DFT results

| formula | symmetry | system | theory | remark | result | observed |
|---|---|---|---|---|---|---|
| HfSTe | - | 2D slab | PET-MAD-S 1.6+D3(BJ) (machine-learned potential) | - | lowest q = 0 optical phonon frequency ν_opt (minus sign if imaginary) 70.13 cm⁻¹ | - |
| Ge6HfSi4Sn | No. 21 | - | SevenNet-l3i5 (machine-learned potential) | - | lowest q = 0 optical phonon frequency ν_opt (minus sign if imaginary) 50.89 cm⁻¹ | - |
| InMo3Te3 | No. 176 | - | r2SCAN | - | length of lattice vector a 9.618 Å; length of lattice vector c 4.591 Å; volumetric mass density 7.094 g/cc; mean nearest-neighbour distance 2.854 Å; shortest Mo–neighbor distance in the first coordination shell 2.634 Å; maximum first-shell bond length around molybdenum 2.885 Å | a = 9.381 Å |
| Lu2O3 | Ia-3 | - | PBEsol | without LO-TO splitting | maximum zone-center phonon frequency (no LO-TO splitting) 603 cm⁻¹ | highest zone-centre phonon = 612 cm⁻¹ (Raman) |
| Mg2Sn2STe3 | Pmmm | +3% biaxial strain in the (001) plane | SevenNet-l3i5 (machine-learned potential) | - | strain energy 12.76 meV atom⁻¹; mean in-plane stress σ_∥ (positive = tensile) 2.394 GPa | - |
| AgAl | No. 166 | - | PET-OMat-S (machine-learned potential) | - | heat of formation -0.1 eV/atom | - |
| NiSiV | No. 216 | - | PBEsol | - | volume per atom 13 Å³/atom | - |
| Al2GeSiO7 | Cm | - | revPBE | - | conduction-band effective mass 0.45 mₑ | - |